Task: estimate the revPBE+D3 result for monticellite (CaMgSiO4) (Pnma).
Answer: unit-cell parameter a 11.074 angstrom, lattice parameter b 6.378 angstrom and c-axis lattice parameter 4.830 angstrom
As measured, CaMgSiO4 (Pnma) has a = 11.11, b = 6.389, c = 4.828 Å (diffraction, on the paper's own axes).

Q: What does HSE06+D3 give for Cu2CeSi2 (I4/mmm, no. 139) (remark: in its own antiferromagnetic order)?
A: The net spin moment is 0.00 Bohr magnetons per atom.

Task: estimate the PBEsol result for orthorhombic NbAgO3 (Pbcm, no. 57).
Answer: average volume per atom 12.0 Å³ per atom
In the lab, it shows a volume of 12.15 Å³/atom (292 K, diffraction).

Task: estimate the r²SCANh result for orthorhombic GeSe (remark: of the electrons alone, at long wavelengths).
Answer: RI 3.23 and optical birefringence 0.336
When GeSe (Pnma) is measured, the refractive index is 4.25 (at 589 nm).

Q: What does revTPSS give for zinc-blende InAs?
A: The unit-cell parameter a is 6.107 angstrom.
As measured, it has a = 6.058 Å (zincblende, 300 K).

Q: What does HSEsol give for cubic Hf3N4?
A: The calculated bandgap is 1.90 eV.
When Hf3N4 (I-43d) is measured, the band gap is 2.05 eV (soft X-ray absorption and emission spectroscopy).

Task: estimate the r²SCAN+rVV10 result for MoF5 (C2/m, no. 12).
Answer: calculated smallest direct gap 0.73 eV

Task: estimate the PBE result for zinc-blende BeS (F-43m).
Answer: ΔHf -1.07 eV atom⁻¹
Measurements on it find a formation enthalpy of -233 kJ/mol, or -1.21 eV/atom (298 K, thermochemical tables).